First-principles data

## pyrite-type GeN2 (Pa-3), at 15 GPa
r²SCAN results
remark: without LO-TO splitting
highest zone-center phonon: 1036 cm-1

## Ti2N (P-3m1), on the lattice of Hf2N
r²SCAN results
remark: without LO-TO splitting
highest zone-center phonon: 449 cm-1

## InB3As4 (P-4m2)
GGA-PBEsol results
remark: without LO-TO splitting
highest zone-center phonon: 656 cm-1

## NbSi (Cmcm)
r²SCAN results
remark: without LO-TO splitting
highest zone-center phonon: 462 cm-1

## SiGe4C (P3m1), at 3 GPa
r²SCAN results
remark: without LO-TO splitting
highest zone-center phonon: 662 cm-1

## ordered Sn0.4Si0.2Ge0.4 (R3m)
r²SCAN results
remark: without LO-TO splitting
highest zone-center phonon: 366 cm-1

## magnesium aluminum selenide (MgAl2Se4) (I-42m), +1.5% biaxial strain in the (001) plane
LDA results
remark: without LO-TO splitting
highest zone-center phonon: 405 cm-1

## gold aluminum selenide (AuAlSe2) (P-4m2)
rVV10 results
remark: without LO-TO splitting
highest zone-center phonon: 268 cm-1

## ordered Zn0.4Mg0.6Te (I-4m2)
GGA-PBEsol results
remark: without LO-TO splitting
highest zone-center phonon: 295 cm-1

## silver tin telluride (Ag2SnTe3) (Cmc21)
r²SCAN results
remark: without LO-TO splitting
highest zone-center phonon: 193 cm-1

## KSiH3 (P21/m)
GGA-PBEsol results
remark: without LO-TO splitting
highest zone-center phonon: 1851 cm-1

## RuPtGa2 (P4/mmm)
PET-MAD-S 1.6 (machine-learned potential) results
remark: without LO-TO splitting
highest zone-center phonon: 235 cm-1

## titanium oxide (TiO2) (Fd-3m)
GGA-PBEsol results
remark: without LO-TO splitting
highest zone-center phonon: 636 cm-1
lab value: TiO2 (rutile, P42/mnm): highest zone-centre phonon 24.78 THz (B2g mode, Raman scattering)

## K6Ag2IBr3 (C2)
GGA-PBEsol results
remark: without LO-TO splitting
highest zone-center phonon: 131 cm-1

## wurtzite GaP (P63mc)
r²SCAN results
remark: without LO-TO splitting
highest zone-center phonon: 375 cm-1
lab value: GaP (zinc blende, F-43m): highest zone-centre phonon 367.3 cm⁻¹ (300 K, Raman scattering)

## LiTaIrAl intermetallic (F-43m)
GGA-PBEsol results
remark: without LO-TO splitting
highest zone-center phonon: 457 cm-1

## AgPS (Pnma), at 4.5 GPa
GGA-PBEsol results
remark: without LO-TO splitting
highest zone-center phonon: 526 cm-1

## HfSH2 (R3m)
GGA-PBEsol results
remark: without LO-TO splitting
highest zone-center phonon: 1463 cm-1

## SrCaRh4Sn4 intermetallic (Cmmm)
r²SCAN results
remark: without LO-TO splitting
highest zone-center phonon: 228 cm-1

## CdHg4S2Se3 (R3m)
PET-OMAD-S (machine-learned potential) results
remark: without LO-TO splitting
highest zone-center phonon: 257 cm-1

## Rh2PdAuNi4Ge4 (I4mm), +0.8% biaxial strain in the (001) plane
PET-OMAD-S (machine-learned potential) results
remark: without LO-TO splitting
highest zone-center phonon: 311 cm-1

## NbMo2Cu intermetallic (P4/mmm)
MACE-MPA-0 (machine-learned potential) results
remark: without LO-TO splitting
highest zone-center phonon: 210 cm-1

## GaAlSSe2 (Cc), -4.5% biaxial strain in the (001) plane
r²SCAN results
remark: without LO-TO splitting
highest zone-center phonon: 501 cm-1

## ordered Mg0.75Hg0.25S (Cmmm)
HISS results
remark: without LO-TO splitting
highest zone-center phonon: 328 cm-1